- MgCd7S8 (P3m1, trigonal): r²SCAN mean electron mass 0.18 m_e
- In4Sb2S3 (P-3m1, trigonal): r2SCAN+D3(BJ) volume 24.8 Å³/atom
- Zr6Sn2O (P-3m1, trigonal): HSE (remark: doubtful: it includes the strain energy of another functional's geometry) energy of formation -0.96 eV/atom
- 1T-TiSe2, +1.2% uniaxial strain along [11-20]: N12-SX calculated band gap 0.00 eV; vs lab value: unstrained TiSe2 (1T, normal state (1x1x1), P-3m1): band gap = 0.08 eV (300 K, ARPES)